Simulation summary

Formula  Symmetry  System  Theory  Remark  Result  measured
TeMoO6  No. 87  -  revPBE  doubtful: it includes the strain energy of another functional's geometry  E_form -1.16 eV/atom  -
CuSr2CBr  No. 99  in the unit cell of NaSr2CBr  DFT (PBE)  -  DOS within ~0.2 eV of EF 0.406 states/eV per atom  -
Zn6SSe5  Cm  -  DFT (PBE)  -  me* 0.11 m0  -
Cs2InScH6  Fm-3m  -  MACE-MPA-0 (machine-learned potential)  -  K0 26 GPa  -
Ge5Si3  No. 156  [11-20] axis strained uniaxially by -0.5%  Tersoff (force field)  -  elastic strain energy 0.244 meV/atom; σ (uniaxial, tension positive) -0.724 GPa  -
TiSnS4  Imma  -  MACE-MPA-0 (machine-learned potential)  -  V/N 22.2 Å^3/atom  -
BC2P  No. 17  [100] axis strained uniaxially by -2.4%  DFT (PBE)  -  elastic strain energy 7.640 meV/atom; σ (uniaxial, tension positive) -12.00 GPa  -
AlB7N6P2  No. 6  -  GFN1-xTB (tight binding)  without LO-TO splitting  highest phonon wavenumber at q = 0 (without LO–TO splitting) 1766 cm^-1  -
Co4B3  No. 15  at 5 GPa  DFT (PBEsol)  -  magnetic moment per atom 0.12 Bohr magnetons per atom  -
Ge5Si7  No. 156  biaxially strained by -1.5% in the (10-10) plane, cell otherwise fixed  HSE06 hybrid DFT  -  computed band gap Eg 0.56 eV  -
GaNbS4  P2/m  -0.5% biaxial strain in the (100) plane  PET-OMAD-S+D3(BJ) (machine-learned potential)  -  V/N 18.0 Å^3/atom  -
GeSi5N8  No. 6  [010] axis strained by +2%, remaining dimensions unchanged  r2SCAN meta-GGA  -  average nearest-neighbor distance ⟨dNN⟩ 1.743 Å; minimum distance from N to its nearest neighbors 1.718 Å; maximum first-shell bond length around nitrogen 1.838 Å  -
Li2Ag3In3  No. 8  -1.5% (001) biaxial strain  DFT (PBEsol)  doubtful: the k-mesh, or the interpolation on it, may be too coarse  DOS within ~0.2 eV of EF 0.282 states/eV per atom  -
MgAlCH  No. 123  [110] axis strained uniaxially by -1.5%  SevenNet-0 (machine-learned potential)  doubtful: it relaxed to a cell whose proportions differ from the given one's by over 8%  lowest optical-branch frequency at the BZ center (negative for an imaginary mode) 178.6 cm^-1  -
Pb2ZrTiO6  P4/mmm  at 9 GPa  PET-OMat-S (machine-learned potential)  -  V/N 13.0 Å^3/atom  -
AgAl  No. 166  -1.2% (0001) biaxial strain  rSCAN  -  DOS within ~0.2 eV of EF 0.285 states/eV per atom; mean carrier speed at the Fermi energy 10.30 10⁵ m/s  -
Fe3Ni2  No. 12  -  DFT (PBE)  -  a-axis lattice constant 11.70 Å; b lattice parameter 4.024 Å; cell length c 2.467 Å; calculated density 8.239 g/cm^3; average nearest-neighbor distance ⟨dNN⟩ 2.437 Å; interaxial angle β in the conventional cell 98.59 deg  -
Al3BN4  No. 215  -  DFT (PBE)  -  computed direct band gap 3.373 eV  -
TaWGe2Si2  C2/m  +3% biaxial strain in the (010) plane  PET-MAD-S 1.6 (machine-learned potential)  -  elastic strain energy 28.04 meV/atom; average of the two in-plane principal stresses (tension taken as positive) 10.06 GPa  -
Ta2WMoSe8  No. 25  +1.2% (010) biaxial strain  PBE+D3(BJ)  -  elastic strain energy 3.417 meV/atom; average of the two in-plane principal stresses (tension taken as positive) 2.293 GPa  -
HfO2  No. 29  -  LAK  -  computed band gap Eg 4.97 eV  HfO2 (phase not stated): band gap 6.0 eV (gate oxide)
1T-PtTe2  -  -  PBE+D3(BJ)  -  DOS within ~0.2 eV of EF 0.420 states/eV per atom  -
InGaPSb  No. 156  +1.6% (0001) biaxial strain  DFT (PBE)  -  V/N 29.0 Å^3/atom  -
Fe3Co2Pt  Imma  +1% biaxial strain in the (001) plane  DFT (PBE)  -  DOS within ~0.4 eV of EF 0.910 states/eV per atom; spin polarization near the Fermi level -62.43 %; maximum atom-resolved spin moment 2.824 Bohr magnetons; elastic strain energy 1.932 meV/atom; average of the two in-plane principal stresses (tension taken as positive) 2.560 GPa  -
Ag2CdHgAs2S6  P1  -  rVV10  -  computed direct band gap 1.379 eV  -
BaSnZr2O6  Pmm2  -  SevenNet-l3i5 (machine-learned potential)  -  V/N 15.4 Å^3/atom  -
Ba2FeNbO6  No. 123  biaxially strained by -3% in the (110) plane, cell otherwise fixed  AM05  not the ground state  magnetic moment per atom 0.35 Bohr magnetons per atom  -
TiNbNi4Al2  No. 166  -  PET-OMat-S (machine-learned potential)  without LO-TO splitting  highest phonon wavenumber at q = 0 (without LO–TO splitting) 309 cm^-1  -
Ta2CS  R-3m  -3.6% biaxial strain in the (10-10) plane  r2SCAN meta-GGA  -  computed band gap Eg 0.00 eV  -
Nb2SnO6  No. 164  -  SevenNet-0 (machine-learned potential)  -  K0 144 GPa  -
beta-quartz GeO2  P6222  -  DFT (PBEsol)  -  V/N 16.4 Å^3/atom  GeO2 (P42/mnm): volume 9.26 Å³/atom (diffraction)
δ-Al3Ni2  -  [0001] axis strained uniaxially by +0.8%  DFT (PBE)  -  a-axis lattice constant 4.036 Å; cell length c 4.945 Å; calculated density 4.720 g/cm^3; average nearest-neighbor distance ⟨dNN⟩ 2.451 Å; minimum distance from Ni to its nearest neighbors 2.441 Å; maximum first-shell bond length around nickel 2.746 Å  unstrained Al3Ni2 (hexagonal, P-3m1): density 4.76 g/cm³; unstrained Al3Ni2 (hexagonal, P-3m1): a = 4.036, c = 4.901 Å